DFT results

KLaCd₂O₄ (#164)
functional: r2SCAN
average volume per atom: 17 A^3/atom

La₄Pd₁₂Sb (#229), NM calculation
functional: r2SCAN
average volume per atom: 19 A^3/atom

δ-AlO(OH) (#31)
functional: r2SCAN
formation energy from the elements: -2.5 eV per atom
experiment: Al2O3(H2O) (boehmite, Cmcm): formation enthalpy = -1975.4 kJ/mol (298 K)

Lu₂O₂S (#164), temperature: 300, carriers: holes, doping: 19
functional: AMSET in r²SCAN with spin-orbit coupling
p-type Seebeck coefficient S (10¹⁹ cm⁻³, 300 K, AMSET): 326 uV/K

B1 PbSe
functional: optB88-vdW
average volume per atom: 30 A^3/atom
experiment: volume = 28.71 Å³/atom (diffraction)

LaSiBr (#164)
functional: LDA
formation energy from the elements: -1.4 eV per atom

CsAgF₆ (#148)
functional: r²SCAN+rVV10
calculated electronic band gap: 2.1 eV

Mg₃Ag₂Sn₃ (#44)
functional: r2SCAN
net magnetic moment μ: 0.0 μB per atom

ilmenite CdSnO₃ (#148)
functional: r2SCAN
CBM effective mass: 0.22 m_e

CaRh (#62)
functional: r2SCAN
density ρ: 4.97 g/cm³
energy relative to competing phases: 90 meV atom⁻¹
cohesive energy: 4.06 eV per atom
total DOS at the Fermi energy: 0.47 per eV per atom

PoCl₄ (#141)
functional: r²SCAN+rVV10
density ρ: 4.58 g/cm³
energy relative to competing phases: 53 meV atom⁻¹
cohesive energy: 2.40 eV per atom

LaCu3Ga2 (Cmmm)
functional: r2SCAN
minimum over directions of the r2SCAN phonon-limited resistivity ρ at room temperature: 13.90 μΩ cm
ratio of the largest to the smallest principal resistivity calculated with r2SCAN: 1.49
r2SCAN electron-phonon resistivity at 77 K in the Ziman approximation: 3.02 μΩ cm
temperature coefficient of the phonon-limited resistivity at room temperature in r2SCAN: 0.352 % per K
τ_Drude (300 K, r2SCAN): 10.1 fs
Drude plasma frequency calculated with r2SCAN: 5.38 eV

RbBe2(BO3)F2 (R-3c)
functional: r2SCAN
high-frequency dielectric constant ε∞ (r2SCAN): 2.16

Ag₅Ge (#155)
functional: PBEsol
formation energy from the elements: 0.0 eV per atom

ordered SiI₀.₅Br₀.₅ (#156)
functional: r²SCAN+D4
smallest separation ΔE_min to the next band for near-edge hole states: 0.00 eV
mh* along the lightest direction: 0.81 m_e
mh* along the heaviest direction: 2.75 m_e
separation ΔE between the top valence band and the next lower band at the hole band edge: 0.00 eV
mean in-plane effective mass of holes mh*: 0.81 m_e
energy of the lowest opposite-spin conduction state above the conduction band minimum: 0.00 eV

Be₃B₂C₄N₄ (#5)
functional: r²SCAN+rVV10
net magnetic moment μ: 0.0 μB per atom

Li₂PdPt (#62)
functional: r²SCAN+rVV10
average volume per atom: 13 A^3/atom

Li₂CaIn (#225)
functional: r²SCAN+rVV10
density ρ: 3.21 g/cm³
energy relative to competing phases: -8 meV atom⁻¹
cohesive energy: 2.37 eV per atom
total DOS at the Fermi energy: 0.65 per eV per atom

Li₆O₂(O₂) (#12)
functional: r2SCAN
average volume per atom: 8 A^3/atom

Tl2Bi2MgTe5 (P3m1)
functional: r2SCAN
formation energy from the elements: -0.5 eV per atom

Ac₃MgAlS₇ (#173), anion: S
functional: r2SCAN
hydrolysis energy (forming H₂S): -0.75 eV per H₂O

LuMgCd (#187)
functional: r²SCAN+rVV10
average volume per atom: 23 A^3/atom

NbS₂Cl₂ (#12)
functional: r²SCAN+rVV10
mh* along the heaviest direction: 11.18 m_e
separation ΔE between the top valence band and the next lower band at the hole band edge: 1.14 eV
minimum energy separation to the next conduction band for states near the CBM: 0.44 eV
smallest separation ΔE_min to the next band for near-edge hole states: 0.89 eV
electron effective mass averaged in the layer plane: 1.79 m_e

Sn₄As₃ (#166)
functional: phonons alone in r²SCAN, at 300 K
r2SCAN electron mean free path at room temperature: 9.3 nm